First-principles data

r2SCAN+rVV10 predicts that BaSrTi2O6 (space group Cm, #8) has a net magnetization of 0.00 μB per atom.
r2SCAN+rVV10 predicts that In2Sb2Te3Se2 (space group R-3m, #166) has an E_f of -0.35 eV/atom.
r2SCAN+rVV10 predicts that CaInTeI2 (space group P-3m1) has an electron band mass of 0.26 mₑ.
an independent-particle absorption spectrum (r2SCAN, shifted to HSE06's gap) predicts that double perovskite Ba2InSbO6 has an absorption onset (α = 1 μm⁻¹) of 3.17 eV, an IPA optical dielectric constant of 3.95, a variation of the optical absorption onset with polarisation of 0.00 eV and a theoretical absorption onset offset E_onset − E_g of 0.55 eV.
r2SCAN predicts that NaAuTe (space group Pnma) has an electronic contribution to the dielectric constant of 7.45.
evGW0 gives Cs2BaHg2F4 (space group C2/m, #12) a theoretical bandgap of 3.68 eV.
r2SCAN gives WAlB (space group Cmcm) an E_f of -0.33 eV/atom.
r2SCAN+rVV10 gives MoOClF (space group Immm) a maximum on-site magnetic moment of 0.25 μ_B, a magnetisation μ_0M of 0.00 T, an unsigned degree of spin polarisation at E_F of 0.0 % and an energy of the lowest non-ferromagnetic order relative to the ferromagnetic state of -2 meV per magnetic atom.
a learned potential, in random cells that it relaxed and DFT didn't gives Cu5Zn4Ga (space group R-3m, #166) (pair: Ga Zn) a MLIP ordering energy (MLIP-relaxed cells, no DFT relaxation) of 2 meV atom⁻¹.
PBEsol gives MgRh2Sn (space group Fm-3m, #225) a net magnetization of 0.00 μB per atom.
As measured, BaCl2·2H2O (P21/c) has a formation enthalpy of -1460 kJ/mol for BaH4(ClO)2 (table of standard values taken from Lange's Handbook). r2SCAN gives BaCl2·2H2O (space group P21/c) an E_f of -1.69 eV/atom.
r2SCAN+rVV10 gives TaOI2 (space group Pmma, #51) a net magnetization of 0.00 μB per atom.
r2SCAN gives CsIn4SbAs (space group I-4m2) a net magnetization of 0.00 μB per atom.
r2SCAN+rVV10 gives Lu2Ir2Si (space group Immm, #71) a crystal density of 13.68 g/cc, a decomposition energy ΔE_d (compound minus competing phases) of 86 meV atom⁻¹, a cohesive energy per atom of 6.87 eV/atom and a total density of states (TDOS) at E_F of 0.59 per eV per atom.
HSE06 predicts that InAl4P5 (space group I-4) has a theoretical bandgap of 2.35 eV.
HSE06 gives BaCu2O2 (space group I4_1/amd, #141) an E_f of -1.42 eV/atom.
r2SCAN predicts that IrBiAs (space group P2_1/c, #14) has a low-frequency dielectric constant of 40.0.
r2SCAN+rVV10 predicts that Ra2H (space group P3m1, #156) has a net magnetization of 0.24 μB per atom.
r2SCAN gives Rh2Cd5 (space group Pbam, #55) an E_f of -0.20 eV/atom.
r2SCAN with spin-orbit coupling predicts that LiHg(BF4)F2 (space group P1, #1) has a r²SCAN spin-splitting energy ΔE at the VBM of 8 meV, an α_R (VBM, r2SCAN) of 0.05 eV Å, a r²SCAN spin-splitting energy ΔE at the CBM of 0.000 meV, an α_R (CBM, r2SCAN) of 0.01 eV Å and a ΔE_valley (VBM, r2SCAN) of 0.000 meV.
PBE gives La2RuON2 (space group Imm2, #44) a theoretical bandgap of 0.00 eV.
time-dependent LDA predicts that Cs2AgCeCl6 (space group Fm-3m) has a TDDFT principal electron energy-loss peak position of 22.6 eV.
r2SCAN gives HfCoSi (space group Pnma, #62) a theoretical bandgap of 0.00 eV.
Experimentally, NbN0.75 (alloy) has a resistivity of 109 μΩ cm (300 K). r2SCAN gives tetragonal Nb4N3 a room-temperature resistivity of 36.2 μΩ·cm.
r2SCAN+rVV10 gives MgSnS2 (space group I41/amd) a net magnetization of 0.00 μB per atom.
r2SCAN predicts that Rb3(CN)(N3)Br (space group P1, #1) has a highest zone-centre vibrational wavenumber excluding the longitudinal-optical (LO) shift of 2134 cm^-1, a dominant Raman peak position (120–400 cm⁻¹ window) of 167 cm^-1, a Raman scattering efficiency of the strongest peak in the 120–400 cm⁻¹ range of 93.4 10⁻⁹ per cm and steradian, a Raman efficiency summed over all non-longitudinal modes between 120 and 400 cm⁻¹ of 203.3 10⁻⁹ per cm and steradian and a Raman area ratio A_peak/A_total (strongest peak within 120–400 cm⁻¹ over full spectrum) of 20 %.
r2SCAN+rVV10 gives BiBr2F (space group Immm, #71) (remark: without LO-TO splitting) a maximum zone-center phonon frequency (no LO-TO splitting) of 194 cm^-1.
r2SCAN+rVV10 gives Ca(ClO2)2 (space group C2/m, #12) (remark: without LO-TO splitting) a maximum zone-center phonon frequency (no LO-TO splitting) of 868 cm^-1.
r2SCAN gives ScZrBeAl3 (space group R-3m, #166) a cell volume per atom of 16.7 A^3/atom.
r2SCAN predicts that Ba2NiSi (space group Pmmn, #59) has a cell volume per atom of 29.7 A^3/atom.
r2SCAN predicts that TlPb2BiTe4 (space group Cmmm, #65) has an electronic contribution to the dielectric constant of 23.96.
derived from a calculation of effective masses (r2SCAN on HSE06+D3's structure, without spin-orbit coupling) gives ScI3 (space group R-3) an average effective mass m* of the heavier carrier relative to that of the lighter carrier, calculated with r²SCAN of 2.41.